HSE06 gives TiPBr (P3m1) (-1% biaxial strain in the (0001) plane) a computed band gap of 1.7 eV. HSE06 gives a sheet of ZrSSe (+0.5% biaxial strain in its plane) a computed band gap of 1.4 eV. GW (G₀W₀@PBE) predicts that zincblende SiGe (F-43m) has a computed band gap of 1.0 eV. When Si0.5Ge0.5 (alloy, amorphous) is measured, the optical gap is 1.45 eV (film, hydrogenated a-Si,Ge:H, about 50 at.% Ge, glow discharge, Tauc plot). GW (G₀W₀@PBE) gives tausonite (strontium titanate) (+0.8% biaxial strain in the (001) plane) a computed band gap of 3.1 eV. In experiments on unstrained SrTiO3 (cubic perovskite, Pm-3m), the band gap is 3.2 eV. PBEsol+D3(BJ) predicts that CdAl2O4 (cadmium aluminate) (Fd-3m) (on the lattice of ZnAl2O4) has a computed band gap of 3.3 eV. r2SCAN+D3(BJ) predicts that BaIn2Al2 (Imm2) has a computed band gap of 0.0 eV. r2SCAN predicts that a sheet of InTe (indium monotelluride) (on the lattice of InSe) has a computed band gap of 1.5 eV. PBEsol predicts that α-Zr2N2S (-2.4% biaxial strain in the (11-20) plane) has a computed band gap of 0.5 eV. Measurements on Zr2N2S (P63/mmc) find an optical gap of 2.9 eV (film, nanostructure, 99 nm, ellipsometry). HSE06@PBE predicts that alpha-quartz GeO2 (P3221) has a computed band gap of 5.3 eV. Experimentally, it has a band gap of 6.6 eV (hexagonal, quartz type). r2SCAN0 predicts that MgZnSe2 (R3m) has a computed band gap of 4.0 eV. HSE06 predicts that Y4Sc3InN8 (P2/m) (+2% uniaxial strain along [001]) has a computed band gap of 1.4 eV. PBEsol predicts that Pb2SbNbO6 (Amm2) has a computed band gap of 1.9 eV. PBEsol predicts that NaZnVO4 (Cmcm) has a computed band gap of 3.2 eV. vdW-DF-C09 predicts that Pd3In2 (R-3m) (on the lattice of Li3In2) has a computed band gap of 0.0 eV. HSE06 predicts that cubic PbTiO3 (Pm-3m) (at 10 GPa) has a computed band gap of 2.6 eV. PBEsol predicts that BaSrZr2O6 (P4/mmm) (at 6 GPa) has a computed band gap of 3.3 eV. revTPSS predicts that TiTaWCo9 (P3m1) (+2.4% uniaxial strain along [0001]) has a computed band gap of 0.0 eV. GW (G₀W₀@PBEsol) gives wurtzite ZnS (P63mc) a computed band gap of 3.4 eV. Experiment gives it a band gap of 3.91 eV (2H, 2 K, gap at Gamma). PBEsol gives Cu2CoSiS4 (I-42m) (at 10 GPa) a computed band gap of 0.0 eV. PBEsol+D3 gives BaFBr (P4/nmm) (on the lattice of BaFCl) a computed band gap of 4.9 eV. When unstrained BaFBr (P4/nmm) is measured, the optical gap is 7.6 eV (excitation spectrum threshold). HSE06@PBE predicts that KLiTa2O6 (R3) (at 3 GPa) has a computed band gap of 4.8 eV. PBEsol predicts that HfZr3CN3 (R3m) (+1.5% uniaxial strain along [1-100]) has a computed band gap of 0.0 eV. PBE predicts that RuCoPtSi6 (Imm2) (+1% biaxial strain in the (100) plane) has a computed band gap of 0.0 eV. HSE06 predicts that PbRuO3 (Pm-3m) (on the lattice of BaRuO3) has a computed band gap of 0.0 eV.